Computed values

melilite-type Na₂LiBe₂F₇ | r2SCAN | E_f: -3.3 eV/atom
CaPt3P (space group P4/nmm) | r2SCAN | E_f: -1.0 eV/atom
MgFeIrO₆ (space group P3̄1c) | r²SCAN+U | E_f: -1.4 eV/atom
ordered ZnSn₀.₅Si₀.₅As₂ (space group I4̄) | r2SCAN | E_f: -0.3 eV/atom
Sr₃YIrO₆ (space group R3̄c) | r2SCAN | E_f: -2.8 eV/atom
InTe (space group R3̄m) | r²SCAN+rVV10 | E_f: -0.4 eV/atom [experiment: InTe (I4/mcm): formation enthalpy = -71.2 kJ/mol, or -0.369 eV/atom (298.15 K, direct synthesis in a calorimetric bomb)]
Sc₃As₂Te (space group P6₃/mmc) | r2SCAN | E_f: -1.6 eV/atom
MgCdTeSe (space group Cc) | r²SCAN+rVV10 | E_f: -0.9 eV/atom